DFT results

| compound | space group | case | theory | remark | result | experiment |
|---|---|---|---|---|---|---|
| orthorhombic lithium ruthenate (Li2RuO3) | Immm | - | MACE-MPA-0 (machine-learned potential) | - | Hill-averaged shear modulus G_H 54.13 GPa; Young's modulus (Voigt–Reuss–Hill average) 140.4 GPa; polycrystalline Poisson's ratio ν (Hill average) 0.297; polycrystalline longitudinal sound velocity 6.155 km s⁻¹; transverse wave speed c_T in a polycrystalline solid 3.308 km s⁻¹; elastic Debye temperature θ_D 526.4 K | - |
| orthorhombic Nb2Co2GeSi | Pmc21 | at 16 GPa | vdW-DF-C09 | - | mean density of states in a window of roughly ±0.4 eV centred on E_F 0.527 states/eV per atom | - |
| Y6In3O2 | I4/mmm | - | MACE-MPA-0 (machine-learned potential) | - | lowest optical phonon frequency at Γ (imaginary shown as negative) 44.82 1/cm | - |
| Ni5Si | P-62m | - | r2SCAN meta-GGA | - | mean density of states in a window of roughly ±0.2 eV centred on E_F 1.202 states/eV per atom | - |
| cubic Cd6TiO8 | Fm-3m | at 6 GPa | MGGAC | - | m_e* 0.25 m_0 | - |
| monoclinic C3H6N2S | P21/c | - | HISS | doubtful: the cells may differ in a second way, such as a distortion that only some of them made, so their differences needn't come from the stated change | calculated VBM–CBM gap 5.50 eV | - |
| NaLiHfTeO6 | R3 | - | DFT (PBEsol) | - | volume per atom 12.4 A^3/atom | - |
| fcc argon | Fm-3m | +1.6% biaxial strain in the (111) plane | r²SCAN+D3(BJ) | - | volume per atom 38.1 A^3/atom | - |
| wurtz-stannite Cu2FeSiS4 | - | spins parallel | DFT (PBEsol) | - | volume per atom 17.3 A^3/atom | - |
| tetragonal In5P4Sb | I-4m2 | - | GFN1-xTB (tight binding) | - | volume per atom 27.9 A^3/atom | - |
| NaPb4Ta3O12 | Im-3m | - | HSE06+BSE | - | n_BSE(589 nm) 2.669 | - |
| hexagonal TiCo6Ge6 | P6/mmm | -2.25% uniaxial strain along [0001], other dimensions held | TPSS | - | mean density of states in a window of roughly ±0.4 eV centred on E_F 0.669 states/eV per atom | - |
| trigonal La2STeH2 | P-3m1 | +3% uniaxial strain along [1-100] | HSE06 hybrid DFT | - | calculated E_g^dir 2.479 eV; hole effective mass (harmonic mean over directions) 0.670 m_0; strain energy 6.574 meV atom⁻¹; uniaxial stress (tension positive) 3.481 GPa | - |
| tetragonal BaRu2SiP | I4mm | - | DFT (PBEsol) | - | heat of formation -0.81 eV/atom | - |
| VCo2Ga | Pm-3m | - | DFT (PBEsol) | - | volume per atom 11.6 A^3/atom | VCo2Ga (Fm-3m): volume = 12.08 Å³/atom (diffraction) |
| orthorhombic Sc6CoNi | Pmmm | - | PET-OMat-S (machine-learned potential) | - | Hill-averaged shear modulus G_H 28.43 GPa; Young's modulus (Voigt–Reuss–Hill average) 74.36 GPa; polycrystalline Poisson's ratio ν (Hill average) 0.308; polycrystalline longitudinal sound velocity 5.089 km s⁻¹; transverse wave speed c_T in a polycrystalline solid 2.681 km s⁻¹; elastic Debye temperature θ_D 327.0 K | - |
| orthorhombic CaInBr3 | Pnma | - | r²SCAN+rVV10 | - | calculated VBM–CBM gap 2.79 eV | - |
| B2 IrAl | - | at 12 GPa | r2SCAN meta-GGA | - | unit-cell parameter a 2.951 Å; density 14.16 g cm⁻³; nearest-neighbor distance averaged over all atoms 2.556 Å; shortest center-to-vertex distance in the Ir coordination polyhedron 2.556 Å; longest center-to-vertex distance in the Ir coordination polyhedron 2.556 Å; volumetric change -4.208 % | IrAl (Pm-3m) at ambient pressure: a = 2.988 Å (polycrystal, X-ray diffraction); IrAl (Pm-3m) at ambient pressure: density = 13.709 g/cm³ (X-ray) |
| tetragonal Rh5Ni2 | I4/mmm | - | PET-OMat-S (machine-learned potential) | - | elastic constant C44 160.5 GPa; polycrystalline Poisson's ratio ν (Hill average) 0.271; polycrystalline longitudinal sound velocity 5.816 km s⁻¹; transverse wave speed c_T in a polycrystalline solid 3.260 km s⁻¹; elastic Debye temperature θ_D 457.3 K | - |
| trigonal BaMnWO6 | P312 | - | HSE06 hybrid DFT | - | net spin moment 0.33 μ_B/atom | - |
| Sc3PtCu2 | P4/mmm | - | DFT (PBEsol) | without LO-TO splitting | highest phonon wavenumber at q = 0 (without LO–TO splitting) 267 1/cm | - |
| C8H10N2O6 | P1 | +1.2% uniaxial strain along [100] | rVV10 | doubtful | m_e* 4.87 m_0 | - |
| tetragonal dihafnium silicide (Hf2Si) | I4/mcm | +3% uniaxial strain along [100] | OFR2 | - | volume per atom 18.5 A^3/atom | - |
| orthorhombic PtAg3Cu4 | Pmm2 | +1.5% biaxial strain in the (010) plane | DFT-LDA | - | mean density of states in a window of roughly ±0.2 eV centred on E_F 0.249 states/eV per atom | - |